Calculated properties

## Na2SrSnO4 (No. 187), -1.6% uniaxial strain along [0001]
GW (G0W0 from PBE) results
theoretical minimum direct band gap: 2.563 eV

## Zr5SiN8 (No. 82)
HSE06@PBE results
theoretical minimum direct band gap: 2.527 eV

## CaSnO3 (No. 160), at 16 GPa
GW (G0W0 from PBE) results
theoretical minimum direct band gap: 6.075 eV

## cubic double perovskite Ba2YTaO6, -2% uniaxial strain along [110]
DFT-r2SCAN results
theoretical minimum direct band gap: 3.819 eV
measured: unstrained Ba2YTaO6 (Fm-3m): band gap 4.6 eV (powder, diffuse reflectance)

## SnPtS3Se, two-dimensional structure
DFT-PBE results
theoretical minimum direct band gap: 1.589 eV

## Ba3HfTi2O9 (Cm), -2.25% biaxial strain in the (001) plane
DFT-PBE results
theoretical minimum direct band gap: 2.236 eV

## GaSbBr6, two-dimensional structure, +6% biaxial strain in its plane
HSE06@PBE results
theoretical minimum direct band gap: 3.153 eV

## In3GaO6 (R3)
DFT (LDA) results
theoretical minimum direct band gap: 1.400 eV